LDA predicts that GaSb3Te6 (space group No. 8) has a calculated band gap of 0.00 eV.
r2SCAN gives Sc3TiN4 (space group No. 221) (uniaxial [111] strain of +1%) a calculated band gap of 0.00 eV.
PBE gives rock-salt BaSe (space group Fm-3m) (+0.75% biaxial strain in the (001) plane) an elastic strain energy of 0.929 meV per atom and an average in-plane stress (σxx + σyy)/2 (tensile > 0) of 0.647 GPa.
PBE gives a nanosheet of ReSSe a near-Fermi-level density of states (DOS, window half-width ≈ 0.2 eV) of 0.775 states/eV per atom and an average two-dimensional elastic modulus E2D of 79.13 N/m.
PET-OMat-S (machine-learned potential) gives MnSe (space group No. 194) (under 8 GPa pressure) (remark: not the ground state; without LO-TO splitting) a highest phonon wavenumber at q = 0 (without LO–TO splitting) of 221 cm-1.
HSE06@PBE predicts that KBaZrNbO6 (space group F-43m) (+1.6% biaxial strain in the (001) plane) has a calculated band gap of 4.12 eV.
PBEsol gives SbAlP2 (space group No. 8) an E_form of -0.06 eV/atom.
PET-OMat-S (machine-learned potential) gives cubic Li3Bi (space group No. 225) (remark: without LO-TO splitting) a highest phonon wavenumber at q = 0 (without LO–TO splitting) of 309 cm-1.
PBE predicts that LaIrSi3 (space group No. 107) has a near-Fermi-level density of states (DOS, window half-width ≈ 0.2 eV) of 0.331 states/eV per atom, a free-carrier plasma energy averaged over all directions of 3.876 eV, an in-plane Drude plasma frequency of 3.892 eV, a ħω_p,c of 3.845 eV, a direction-averaged ρλ of 19.61 10⁻¹⁶ Ω m² and a basal-plane ρλ of 19.89 10⁻¹⁶ Ω m².
PBEsol predicts that Be2Ru (space group No. 194) has an E_form of -0.32 eV/atom.
PBE gives PtNiAl2 (space group No. 4) (+1.6% (010) biaxial strain) a V/N of 14.0 Å³/atom.
PBEsol gives PbSbS2Br (space group No. 12) (uniaxial [100] strain of +2%) a V/N of 27.8 Å³/atom.
MACE-MPA-0 (machine-learned potential) predicts that MgZn2 (space group No. 12) has an E_form of -0.05 eV/atom. As measured, MgZn2 (P63/mmc) has a formation enthalpy of -32.7 kJ/mol, or -0.113 eV/atom (298 K, tin solution calorimetry).
PBE+U gives Be4EuCo4 (space group No. 137) a net magnetization of 0.58 μB per atom.
mBJ predicts that Sn2ZrTiO6 (space group No. 25) has a calculated band gap of 2.18 eV.
MACE-MPA-0 (machine-learned potential) gives InN a V/N of 16.2 Å³/atom. In the lab, InN (P63mc) shows a volume of 15.39 Å³/atom (diffraction).
MACE-MPA-0 (machine-learned potential) predicts that Co6Al2C (space group No. 123) has a bulk modulus of 201 GPa.
PET-OMAD-S (machine-learned potential) gives Zr4AlSn (space group No. 187) a bulk modulus of 105 GPa.
SCAN predicts that CuAu-ordered GaAlN2 (space group P-4m2) has a V/N of 11.0 Å³/atom.
PBEsol predicts that a nanosheet of CdGeSe3 (remark: doubtful) has a workfunction of 6.08 eV.
PBEsol predicts that InAlSb2 (space group F-43m) has a mass density of 5.019 g cm⁻³, a mean nearest-neighbour (NN) spacing of 2.715 Å and an a of 12.68 Å.
PET-OMat-S (machine-learned potential) gives InGaZnO4 (space group R3m) (-1.5% uniaxial strain along [11-20], other dimensions held) an elastic strain energy of 2.022 meV per atom and a uniaxial stress (tension positive) of -3.579 GPa.
MACE-MPA-0 (machine-learned potential) gives SbVBi2I2 (space group No. 187) (remark: doubtful: it includes the strain energy of another functional's geometry) an E_form of 0.17 eV/atom.
PET-MAD-S 1.6 (machine-learned potential) gives NaSrP (space group No. 189) (+0.5% (0001) biaxial strain) a V/N of 25.5 Å³/atom.